Compound, Symmetry, Case, Method, Remark, Result, experimental value
Er3Al5O12, Ia-3d, -, RPBE, -, average volume per atom 11.2 Å3/atom, "volume 10.78 Å³/atom (293 K, diffraction)"
B2 ScAl, Pm-3m, -, r2SCAN+D3, -, formation energy -0.48 eV atom⁻¹, -
dhcp La, -, -, optB86b-vdW, -, net magnetic moment μ 0.00 μB/atom, -
diamond-cubic Ge, -, -, PBE+D3, -, TO phonon frequency at Γ 285 1/cm; Γ-point LO phonon wavenumber 285 1/cm, "zone-centre TO phonon 9.02 THz, or 301 cm⁻¹ (diamond), zone-centre LO phonon 300.7 cm⁻¹ (TO and LO equal, Raman)"
half-Heusler TiCoSb, -, -, revPBE, -, formation energy -0.63 eV atom⁻¹, -
rock-salt TaC, -, -, vdW-DF3-opt2, -, lattice parameter a 4.459 angstrom, a = 4.446 Å (NaCl type (B1))
3C-SiC, -, -, HSEsol, -, TO phonon frequency at Γ 818 1/cm, "zone-centre TO phonon 794 cm⁻¹ (zincblende, 298 K)"
NdB6, Pm-3m, -, revPBE, -, elastic stiffness constant C33 448 GPa; elastic stiffness constant C44 63.5 GPa; elastic stiffness constant C66 63.5 GPa, "C44 59 GPa (single crystal, 200 K, ultrasonic)"
Ca2CuO3, Immm, -, BLYP, -, formation energy -2.31 eV atom⁻¹, -
TeI4, I4_1/amd, cell and ions relaxed in r2SCAN+rVV10, G0W0 from r2SCAN, -, calculated bandgap energy 2.63 eV, -
LaIr3, R-3m, -, vdW-DF2, -, formation energy -0.67 eV atom⁻¹, -
KEuSiS4, P2_1, -, rVV10, -, local spin moment on Eu 6.35 Bohr magnetons, -
CsGdCdSe3, Cmcm, -, revPBE+D3, -, average volume per atom 31.1 Å3/atom, "volume 31.48 Å³/atom (153 K, diffraction)"
tetragonal BiOBr, P4/nmm, -, HSEsol, -, calculated bandgap energy 3.05 eV, optical gap 2.84 eV (Tauc plot)
rhombohedral B4C, -, based on the r2SCAN crystal structure, DD-r2SCANH, -, calculated E_g^dir 2.64 eV, "band gap 2.09 eV (boron carbide, exact stoichiometry not stated; later revised value)"
half-Heusler ZrNiSn, -, -, B3LYP, -, average volume per atom 19.6 Å3/atom, volume 18.91 Å³/atom (diffraction)
rock-salt NaBr, -, -, revPBE+D3, -, static ε_r 5.8, static permittivity 5.99 (at 2 MHz)
chalcopyrite CdSiP2, -, -, revPBE+D3, -, bulk modulus B 86 GPa, bulk modulus 97 GPa (chalcopyrite)
MoF5, C2/m, -, DFT-r2SCAN, -, calculated bandgap energy 0.80 eV, -
Cu2MnAl Heusler alloy, -, -, MS2, -, average volume per atom 12.7 Å3/atom, volume 13.17 Å³/atom (diffraction)
A15 V3Si, Pm-3n, -, LAK, -, elastic stiffness constant C33 327 GPa; elastic stiffness constant C44 82.1 GPa; elastic stiffness constant C66 82.1 GPa, C44 76.6 GPa (4.2 K)
scheelite-type PbWO4, I4_1/a, r2SCAN-D4 optimized structure, DFT-r2SCAN, "of the electrons alone, at long wavelengths", refr. index 2.14; optical anisotropy Δn 0.0606, "refractive index 2.2 (stolzite, at 589 nm, natural mineral), size of the birefringence 0.08 (stolzite, at 589 nm)"
Ni3Sn4, C2/m, -, HSE06+D3, -, bulk modulus B 131 GPa, -
MnPSe3, R-3, -, vdW-DF2, -, average volume per atom 26.2 Å3/atom, -